| formula | symmetry | case | experimental value | theory | remark | result |
|---|---|---|---|---|---|---|
| ordered Mg₀.₂₅Zn₀.₇₅O | P3m1, trigonal | neutral O self-interstitial (Oᵢ), 32-atom cell | Mg0.25Zn0.75O (alloy, P63mc): band gap = 3.83 eV (film, optical absorption) | HSE06@PBE | - | calculated widest gap near the Fermi level 3.174 eV; calculated gap between filled and empty levels 3.174 eV |
| GeS | - | neutral Ge-site vacancy (VGe) in a sheet, 32-atom cell | - | r2SCAN | - | calculated widest gap near the Fermi level 1.947 eV; calculated gap between filled and empty levels 0.380 eV |
| Li₂VAlO₄ | P2/m, monoclinic | neutral vanadium-site vacancy (v_V), 32-atom cell | - | PBE | - | calculated widest gap near the Fermi level 1.571 eV; calculated gap between filled and empty levels 0.000 eV |
| Al₂B₃P₅ | Cm, monoclinic | - | - | PBEsol | - | calculated widest gap near the Fermi level 0.425 eV; calculated gap between filled and empty levels 0.425 eV |
| CaFCl | Pmmn, orthorhombic | Se incorporated on the Cl sublattice (SeCl), under +1.2% of biaxial strain in the (100) plane, 12.5% Se | - | HSE06@PBE | - | calculated widest gap near the Fermi level 4.116 eV; calculated gap between filled and empty levels 1.653 eV; net spin moment of the cell 1 μB; largest spin moment on one atom 0.346 μB |
| 1:2 ordered perovskite Ba₃MgNb₂O₉ | - | neutral O-site vacancy (VO) (next to 2 Nb), 30-atom cell | - | r2SCAN | - | calculated widest gap near the Fermi level 2.409 eV; calculated gap between filled and empty levels 0.000 eV |
| brucite-type H₂NiO₂ | - | Cu incorporated on the Ni sublattice (CuNi), 1 in 9 | undoped H2NiO2 (P-3m1): band gap = 3.5 eV (powder, UV-Vis diffuse reflectance edge) | r2SCAN0 | doubtful | calculated widest gap near the Fermi level 3.091 eV; calculated gap between filled and empty levels 3.091 eV; net spin moment of the cell 15 μB; largest spin moment on one atom 1.773 μB |
| 1T-HfS₂ | - | under +3% of biaxial strain in the (0001) plane | HfS2 (P-3m1): band gap = 1.96 eV (n-type) | PBE+D3(BJ) | - | calculated widest gap near the Fermi level 1.020 eV; calculated gap between filled and empty levels 1.020 eV |
| ZrO₂ | Pca2₁, orthorhombic | neutral O-site vacancy (VO) (4-fold site), 24-atom cell | ZrO2 (phase not stated): band gap = 5.8 eV (gate oxide) | PBEsol | - | calculated widest gap near the Fermi level 2.293 eV; calculated gap between filled and empty levels 1.050 eV |
| dolomite-type MgCdC2O6 | R-3 | Li substituting for Mg, 1 in 4 | - | r2SCAN | - | calculated widest gap near the Fermi level 4.280 eV; calculated gap between filled and empty levels 0.000 eV |
| ordered Mg₀.₅Cd₀.₅Te | P4̄m2, tetragonal | Se incorporated on the Te sublattice (SeTe), 1 in 16 | - | HSE06@PBE | - | calculated widest gap near the Fermi level 2.093 eV; calculated gap between filled and empty levels 2.093 eV |
| BeBr2 | Ibam | neutral Be vacancy, 30-atom cell | - | HSE06@PBE | - | calculated widest gap near the Fermi level 3.140 eV; calculated gap between filled and empty levels 2.735 eV |